DFT results

Task: estimate the r2SCAN meta-GGA result for Sn2InCuAg4 in Pm, No. 6 (-2% biaxial strain in the (010) plane).
Answer: calculated band gap 0.00 eV

Task: estimate the LAK result for Zr2NO in R-3m, No. 166 (at 7.5 GPa).
Answer: calculated band gap 0.00 eV

Task: estimate the DFT (PBEsol) result for tin in P4/nmm, No. 129 (+1% uniaxial strain along [001]).
Answer: calculated band gap 0.00 eV
Measurements on unstrained Sn (α) find a band gap of 0.0 eV (300 K, direct).

Task: estimate the PBE+D3(BJ) result for BrF3 in Cmc21 (+1% biaxial strain in the (001) plane, other dimensions held).
Answer: calculated band gap 2.07 eV

Task: estimate the RPBE result for Sn2ZnCdO6 in R3, No. 146.
Answer: calculated band gap 1.20 eV

Task: estimate the SCAN result for ordered Ge0.375Sn0.375Si0.25 in Cm, No. 8.
Answer: calculated band gap 0.00 eV

Task: estimate the HSEsol result for ordered Mg0.25Zn0.75S in P3m1, No. 156 (+3% biaxial strain in the (0001) plane).
Answer: calculated band gap 3.25 eV
In the lab, Mg0.25Zn0.75S (alloy, P63mc) shows a band gap of 3.95 eV (film, 300 K, optical transmission).

Q: What does DFT (PBE) give for Al3GaN4 in Pm?
A: The calculated band gap is 3.39 eV.
In the lab, Al3GaN4 (alloy, P63mc) shows a band gap of 5.2 eV (film, doped, 295 K, photoluminescence).

Task: estimate the PBE0@PBE result for Sn2GeSiO8 in Cmmm, No. 65 (-1.5% biaxial strain in the (010) plane).
Answer: calculated band gap 4.45 eV

Task: estimate the DFT (PBEsol) result for HgBaGeSe4 in Ama2, No. 40 (+5.4% shear strain between [001] and [010]).
Answer: calculated band gap 1.26 eV
As measured, unstrained HgBaGeSe4 (Ama2) has a band gap of 2.49 eV (powder).

Task: estimate the TPSS result for RhCu in Pm-3m (at 12 GPa).
Answer: calculated band gap 0.00 eV

Q: What does GW (G0W0@PBE) give for tetragonal perovskite BTO (+2% uniaxial strain along [100], other dimensions held)?
A: The calculated band gap is 3.31 eV.
Experimentally, unstrained BaTiO3 (perovskite, P4mm) has a band gap of 3.3 eV (approximate).

Task: estimate the GFN1-xTB (tight binding) result for SnSi5Ge6 in Cm (+1% uniaxial strain along [010], other dimensions held).
Answer: calculated band gap 0.25 eV

Task: estimate the HSE06@PBE result for rhombohedral PZO in R3m, No. 160.
Answer: calculated band gap 4.18 eV

Task: estimate the SCAN result for scheelite-type CaMoO4 in I41/a (-1.5% biaxial strain in the (001) plane).
Answer: calculated band gap 3.74 eV
As measured, unstrained CaMoO4 (I41/a) has a band gap of 3.87 eV (powder, optical band gap).

Q: What does B3LYP+D3(BJ)-ATM give for SnTi2O6 in C2 (+1.5% biaxial strain in the (001) plane, other dimensions held)?
A: The calculated band gap is 5.55 eV.